Simulation summary

rhombohedral InAlAsSb (space group R3m), +6.75% shear strain between [0001] and [11-20] | revPBE (remark: doubtful) | D(E) averaged from about 0.2 eV below to about 0.2 eV above EF 0.028 states/eV per atom
wurtzite magnesium monoxide | MACE-MPA-0+D3(BJ) (machine-learned potential) (remark: without LO-TO splitting) | highest phonon wavenumber at q = 0 (without LO–TO splitting) 529 1/cm [observed: MgO (rocksalt, Fm-3m): highest zone-centre phonon 396 cm⁻¹ (single crystal, 300 K, infrared spectroscopic ellipsometry)]
tetragonal GaSi₂VO₈ (space group I4̄m2) | PBEsol0 | calculated band-gap energy 3.29 eV
InN (space group F-43m) | DFT-r2SCAN (remark: doubtful: it includes the strain energy of another functional's geometry) | ΔE relative to the WZ phase 13.04 meV atom⁻¹
orthorhombic K₂CuAs (space group Cmcm) | DFT-PBE (remark: without LO-TO splitting) | highest phonon wavenumber at q = 0 (without LO–TO splitting) 264 1/cm
tetragonal NiSi₃P₄ (space group I4̄2m), at 6 GPa | GW (G0W0@PBEsol) | calculated minimum direct band gap 0.826 eV
trigonal Sn₄Ge₇Si (space group P3m1), +2.25% shear strain between [0001] and [11-20] | GFN1-xTB (tight binding) | E(ε) − E(0) 0.744 meV atom⁻¹ | shear component of the stress tensor 0.402 GPa
tetragonal ordered Sc₀.₅In₀.₅N (space group P4/mmm) | DFT-PBE | calculated band-gap energy 0.63 eV
Fe2SeTe (space group P-6m2) | DFT (LDA) | D(E) averaged from about 0.2 eV below to about 0.2 eV above EF 0.996 states/eV per atom | spin polarization near EF -10.28 % | highest spin magnetic moment among all atomic sites 1.410 Bohr magnetons
orthorhombic KCuZrS₃ (space group Cmcm) | DFT-PBE | unit cell dimension a 3.765 Å | lattice constant b 14.35 Å | c-axis lattice parameter 9.825 Å | ρ_calc 3.630 g/cm3 | average distance from each atom to its closest neighbor 2.504 Å | minimum distance from S to its nearest neighbors 2.292 Å [observed: a = 3.73, b = 13.915, c = 9.754 Å (single crystal, 113 K, single-crystal X-ray diffraction, on the paper's own axes)]
1T-PtS2 (space group P-3m1) | rSCAN | calculated band-gap energy 0.72 eV [observed: band gap 0.95 eV (layer-type structure)]
hexagonal MnCoP (space group P6̄2m) | rev-vdW-DF2 | D(E) averaged from about 0.2 eV below to about 0.2 eV above EF 0.592 states/eV per atom | spin polarization near EF -33.88 % | highest spin magnetic moment among all atomic sites 2.683 Bohr magnetons
cubic PbTiO₃ (lead(II) titanate) (space group Pm3̄m), at 5 GPa | DFT (LDA) | unit cell dimension a 3.854 Å | ρ_calc 8.789 g/cm3 | average distance from each atom to its closest neighbor 2.087 Å | average distance from the Ti site to its 6 nearest neighbors 1.927 Å [observed: PbTiO3 (P4mm) at ambient pressure: density 7.94 g/cm³; PbTiO3 (cubic, Pm-3m) at ambient pressure: a = 3.97 Å]
Pt3NiSi4 (space group Pm), +3% biaxial strain in the (001) plane | DFT-PBE | calculated band-gap energy 0.00 eV
trigonal S (elemental sulfur) (space group P3₂21), +1.5% uniaxial strain along [1-100] | PET-MAD-S 1.6+D3(BJ) (machine-learned potential) | average volume per atom 25.2 Å³/atom [observed: unstrained S (Fddd): volume 26.15 Å³/atom (293 K, diffraction)]
TaNbW2S8 (space group Cmmm) | GFN1-xTB (tight binding) | D(E) averaged from about 0.4 eV below to about 0.4 eV above EF 0.642 states/eV per atom
α-copper indium selenide, at 2 GPa | DFT (LDA) (remark: without LO-TO splitting) | highest phonon wavenumber at q = 0 (without LO–TO splitting) 233 1/cm [observed: CuInSe2 (I-42d) at ambient pressure: highest zone-centre phonon 212 cm⁻¹ (unpolarised far-infrared reflectivity)]
orthorhombic Al₄B₄N₇As (space group Pmm2) | rev-vdW-DF2 | average volume per atom 12.6 Å³/atom
trigonal ordered W₀.₅Mo₀.₅Te₂ (space group P3̄m1), +1.5% biaxial strain in the (0001) plane | HSE06@PBE | calculated minimum direct band gap 1.321 eV
antifluorite dipotassium monoxide (space group Fm3̄m), +0.8% uniaxial strain along [111] | DFT (LDA) | E(ε) − E(0) 0.106 meV atom⁻¹ | tension-positive uniaxial stress 0.219 GPa
orthorhombic BaPbZr₂O₆ (space group Cmmm) | HSE06@PBE | calculated band-gap energy 4.45 eV
rhombohedral Ga₃AlAs₂Sb₂ (space group R3m), +0.75% biaxial strain in the (0001) plane | MACE-MPA-0 (machine-learned potential) | average volume per atom 27.1 Å³/atom
monoclinic SnC₃O₈ (space group C2) | SevenNet-0 (machine-learned potential) (remark: without LO-TO splitting) | highest phonon wavenumber at q = 0 (without LO–TO splitting) 1157 1/cm
monoclinic Au₂BiSbS₄ (space group Cc) | DFT-PBE | directional harmonic mean hole mass ⟨1/mh*⟩⁻¹ 0.668 m0
rhombohedral ordered In₀.₅Ga₀.₅As (space group R3̄m) | DFT-PBE | average volume per atom 21.7 Å³/atom
orthorhombic Ni₂AuAg (space group Pmm2), -3% uniaxial strain along [100] | WC | D(E) averaged from about 0.2 eV below to about 0.2 eV above EF 1.158 states/eV per atom | mean Fermi speed 2.426 10⁵ m/s | spin polarization near EF -57.41 % | highest spin magnetic moment among all atomic sites 0.359 Bohr magnetons
Cs2RbFeO3 (space group P213) | DFT-r2SCAN | net magnetization 0.00 μB/atom
tetragonal Sn₂P (space group I4₁/amd), +0.75% biaxial strain in the (001) plane | DFT-PBEsol | average volume per atom 23.0 Å³/atom
Mg2Ni2OF6 (space group Fd-3m) | DFT-r2SCAN | highest spin magnetic moment among all atomic sites 1.740 Bohr magnetons
LaIrGe3 (space group I4mm), +2% biaxial strain in the (001) plane | MACE-MPA-0 (machine-learned potential) | E(ε) − E(0) 9.685 meV atom⁻¹ | mean biaxial stress (tension positive) 3.695 GPa
rhombohedral Li₄AgInPb₂ (space group R3̄m) | DFT-PBE (remark: doubtful: it includes the strain energy of another functional's geometry) | ΔEf -0.26 eV atom⁻¹
tetragonal PbZnO₂ (space group P4mm), +1.2% uniaxial strain along [110] | rev-vdW-DF2 | E(ε) − E(0) 1.217 meV atom⁻¹ | tension-positive uniaxial stress 2.016 GPa